DFT results

Q: What does PBE+D3(BJ) give for a sheet of Bi2 Te3 in No. 166 (1 layer)?
A: The theoretical E_g (direct) is 1.291 eV.
Measurements on bulk Bi2 Te3 (R-3m) find a smallest direct gap of 0.18 eV.

Q: What does DFT (r2SCAN) give for Te(111) in No. 221 (7.3 Å film) (remark: doubtful: it includes the strain energy of another functional's geometry)?
A: The γ_surf is 0.58 J/m².

Q: What does DFT (PBEsol) give for Ge2BiSbSe5 in Cm?
A: The crystallographic density D_x is 6.215 g cm⁻³, the average distance from each atom to its closest neighbor is 2.667 Å, the lattice parameter a is 12.75 Å, the lattice parameter b is 5.686 Å, the unit-cell parameter c is 9.003 Å and the cell angle beta (conventional cell) is 134.5 deg.

Task: estimate the DFT (PBEsol) result for Cl1 Te1 Y1(11-20) in No. 186 (6.4 Å film).
Answer: valence band maximum below the vacuum level 4.99 eV

Q: What does r2SCAN+D3(BJ) give for a neutral V_{Br} center (site 2 of 3) in Br5 Cl3 Ta2 in No. 8 (30-atom cell)?
A: The net magnetic moment of the simulation cell (spin only) is 1 Bohr magnetons and the maximum spin magnetic moment on a single atom is 0.272 Bohr magnetons.

Task: estimate the r2SCAN+rVV10 result for a neutral H_{i} center in Al2 Ni1 in No. 164 (27-atom cell).
Answer: DOS within ~0.4 eV of E_F 0.378 states/eV per atom

Q: What does DFT (PBE) give for the (101) surface of LaMn2Si2 in I4/mmm (11.3 Å film)?
A: The magnetization M is 0.90 μB per atom.

Q: What does DFT (r2SCAN) give for N substituting for O (site 1 of 6) in LaGd3O6 in Pm (1 in 18)?
A: The net magnetic moment of the simulation cell (spin only) is 64 Bohr magnetons and the maximum spin magnetic moment on a single atom is 6.856 Bohr magnetons.

Task: estimate the DFT (PBEsol) result for a neutral Co_{Hf} center in Co2 Hf1 Si2 in No. 139 (25-atom cell, from the pure elements).
Answer: E_f 3.69 eV

Task: estimate the PBE+D3(BJ) result for a sheet of alpha-TiCl3 (3 layers).
Answer: magnetization M 0.25 μB per atom

Q: What does DFT (PBEsol) give for Ge1 O4 V1(100) in No. 65 (6.3 Å film)?
A: The γ_surf is 0.61 J/m².

Q: What does DFT (r2SCAN) give for a neutral V_{Si} center in Ge1 Si1 W1 in No. 12 (36-atom cell)?
A: The average outward relaxation of the first-neighbor shell around the defect is -0.023 Å and the largest atomic shift in the host crystal is 0.183 Å.

Q: What does SevenNet-l3i5 (machine-learned potential) give for Ge4 Mg1 O12 Zn3 in No. 5?
A: The Hill shear modulus is 34.30 GPa, the aggregate Young's modulus Y (VRH) is 86.89 GPa, the highest zone-center phonon frequency of the computed cell is 817.8 cm⁻¹, the enthalpy of mixing ΔH_mix from the C2/c end members MgGeO3 and ZnGeO3 is 0.396 meV/atom, the Voigt-Reuss-Hill Poisson ratio ν_VRH is 0.267 and the isotropic aggregate V_P is 4.768 km/s.

Q: What does DFT (PBEsol) give for rock-salt HfN(001) in No. 225 (13.5 Å film)?
A: The average distance from each atom to its closest neighbor is 2.194 Å, the film thickness measured between the outermost atomic centers is 11.35 Å and the shortest interatomic contact is 2.105 Å.

Q: What does DFT (r2SCAN) give for Cd3 S1 Se2 in No. 44?
A: The theoretical energy gap is 1.14 eV.

Q: What does HSE06@PBE give for Cd2 F8 Mg1 Zn1 in No. 71?
A: The theoretical energy gap is 5.74 eV.

Q: What does DFT (PBE) give for a neutral Fe_{Bi} center (site 1 of 2) in Bi2 Fe1 La1 O6 in No. 146 (30-atom cell, from the pure elements) (remark: doubtful: it includes the strain energy of another functional's geometry)?
A: The E_f is -0.04 eV.

Q: What does DFT (PBE) give for Se1 Te1 Zn2 in No. 31?
A: The directionally averaged hole effective mass (harmonic mean) is 0.216 m0.

Task: estimate the PBE0@PBE result for a S_{Cl} center in matlockite (PbFCl) (1 in 8).
Answer: theoretical largest eigenvalue gap in the neighborhood of the Fermi level 2.255 eV, theoretical ε(lowest unoccupied) − ε(highest occupied) 2.192 eV, net magnetic moment of the simulation cell (spin only) 1 Bohr magnetons and maximum spin magnetic moment on a single atom 0.429 Bohr magnetons
In the lab, undoped PbFCl (P4/nmm) shows a band gap of 5.2 eV (single crystal, reflection spectroscopy).

Task: estimate the HSEsol result for As2 Ga3 Sb1(11-20) in No. 156 (4.2 Å film).
Answer: CBM depth below vacuum 3.68 eV

Q: What does PBE+U give for the (110) surface of rutile TiO2 in P42/mnm (6.5 Å film)?
A: The CBM depth below vacuum is 4.54 eV.
Experimentally, TiO2 (rutile, P42/mnm) has an electron affinity of 3.9 eV (approximate).

Task: estimate the PBEsol+U result for Ba2 O6 Ti1 Zr1 in No. 123.
Answer: theoretical energy gap 2.42 eV
As measured, Ba2 O6 Ti1 Zr1 (alloy, Pm-3m) has a band gap of 3.3 eV (diffuse reflectance).

Q: What does r2SCAN+D3(BJ) give for a sheet of Sb2 Te3 in No. 166 (1 layer)?
A: The CBM depth below vacuum is 4.05 eV.

Task: estimate the optB86b-vdW result for Hf3 P2 in No. 62.
Answer: DOS within ~0.4 eV of E_F 0.442 states/eV per atom

Q: What does DFT (r2SCAN) give for a Pb_{Bi} center in mullite-type Bi2Al4O9 (1 in 4)?
A: The lattice parameter a is 7.688 Å, the lattice parameter b is 8.142 Å, the unit-cell parameter c is 5.708 Å, the avg. dopant–NN distance (4 neighbors) is 2.270 Å and the per-atom volume change ΔV/V_0 is -0.118 %.

Task: estimate the DFT (r2SCAN) result for O1 S1 Th1(100) in No. 129 (5.9 Å film).
Answer: CBM depth below vacuum 2.63 eV

Task: estimate the DFT (r2SCAN) result for In5AlN2Sb4 in Pm.
Answer: crystallographic density D_x 5.870 g cm⁻³, average distance from each atom to its closest neighbor 2.390 Å, lattice parameter a 7.382 Å, lattice parameter b 4.163 Å, unit-cell parameter c 10.27 Å and cell angle beta (conventional cell) 90.71 deg

Task: estimate the DFT (PBE) result for Ge1 O4 Sn1 in No. 65.
Answer: theoretical energy gap 1.00 eV

Q: What does PW91 give for a neutral H_{i} center in B4 Hf1 Mg1 in No. 47 (24-atom cell)?
A: The DOS within ~0.4 eV of E_F is 0.187 states/eV per atom.

Q: What does DFT (PBE) give for Al2 C3 Hf5 in No. 166?
A: The lattice parameter a is 3.283 Å and the unit-cell parameter c is 51.12 Å.

Task: estimate the DFT (PBE) result for Mg3 O5 Zn2(100) in No. 12 (12.8 Å film) (remark: doubtful: the gap is so narrow that the bands may be crossed or inverted).
Answer: theoretical E_g (direct) 0.132 eV

Q: What does PET-OMAD-S (machine-learned potential) give for Bi1 Cu1 O1 Te1(100) in No. 129 (4.0 Å film)?
A: The γ_surf is 0.36 J/m².